First-principles data

compound, space group, system, theory, result, measured
Ti8Sb, P6_3/mmc, -, r2SCAN meta-GGA, cell volume per atom 17.8 Å³/atom, -
Ti3PtN, Pm-3m, -, r2SCAN meta-GGA, formation energy per atom -1.34 eV/atom, -
Ta4W5Sn, R-3m, -, r2SCAN meta-GGA, total magnetic moment per atom 0.00 μ_B/atom, -
LaWO3, R-3c, -, r2SCAN meta-GGA, cell volume per atom 13.0 Å³/atom, -
Sr3Ag2Zn4Ga6, I4/mmm, -, r2SCAN meta-GGA, cell volume per atom 20.7 Å³/atom, -
FrRa2SbBr2, P-3m1, -, "r²SCAN+rVV10, harmonic", "r2SCAN wavenumber of the lowest Γ-point optical phonon (negative when imaginary) 31 1/cm; max. phonon frequency at q = 0 (r2SCAN, without NAC) 115 1/cm; minimum r2SCAN phonon frequency at cell-doubling zone-boundary points (negative if imaginary) 17 1/cm; largest imaginary phonon frequency (r2SCAN, given as negative, 0 if none) 0 1/cm; maximum phonon frequency (r2SCAN) 127 1/cm; avg. phonon freq. (DFT, r2SCAN) 64 1/cm", -
TlNbO4, C2/c, -, r²SCAN+rVV10, total magnetic moment per atom 0.00 μ_B/atom, -
Be14C5N3, R-3m, -, r2SCAN meta-GGA, cell volume per atom 6.8 Å³/atom, -
Mg2(BH4)3H, R32, -, DFT (PBE), formation energy per atom -0.21 eV/atom, -
CoFeO2, P2_1/m, -, r2SCAN meta-GGA, formation energy per atom -1.17 eV/atom, -
Pt3In7, Im-3m, -, DFT (PBE), total magnetic moment per atom 0.00 μ_B/atom, -
Mn5TeO8, R-3m, -, r²SCAN+U, mass per unit volume 5.03 g/cm3; E_hull (compound itself excluded from the hull) 81 meV per atom, -
Li3TaS4, I-42m, -, G0W0 with the Bethe-Salpeter equation (from r²SCAN), G0W0-BSE energy of the first direct exciton 3.60 eV; computed excitonic binding energy entering the optical bandgap 1.26 eV, -
Lu3TaO4N2, P1, -, HSE06 hybrid DFT, computed direct band gap 4.44 eV, -
K2Ag4Cr3O12, P1, -, r²SCAN+U, computed electronic band gap 1.55 eV, -
Na3Fe2S4, P-1, -, r2SCAN meta-GGA, cell volume per atom 22.1 Å³/atom, Na3Fe2S4 (Pnma): volume 21.00 Å³/atom (diffraction)
Li3Cd2Fe3S8, Cc, -, r²SCAN+rVV10, mass per unit volume 3.33 g/cm3; E_hull (compound itself excluded from the hull) 33 meV per atom; cohesive energy E_c 3.78 eV/atom, -
calcite-type magnesium carbonate, -, -, DFT (PBE), cell volume per atom 9.7 Å³/atom, volume 9.32 Å³/atom (diffraction)
BeHfF6, Fm-3m, -, HSE06 hybrid DFT, computed electronic band gap 9.72 eV, -
IrSeI, P3m1, -, HSE06 hybrid DFT, computed electronic band gap 1.23 eV, -
(H3O)K3(HSO4)4, P1, -, G0W0 from r²SCAN, computed difference between the direct and fundamental G0W0 band gaps without excitonic effects 0.05 eV, -
β-Y2NCl3, -, -, r2SCAN meta-GGA, mass per unit volume 3.59 g/cm3; E_hull (compound itself excluded from the hull) -26 meV per atom; cohesive energy E_c 5.28 eV/atom, -
bismuth tellurium iodide, P3m1, "gap: HSE06, wavelength: 589, thickness: 500", r²SCAN+D4 with independent particles and HSE06's gap, ε_∞ (IPA) 10.86, electronic permittivity 19 (in the basal plane)
pentahydrite (MgSO4·5H2O), -, -, r²SCAN+D3, formation energy per atom -1.39 eV/atom, -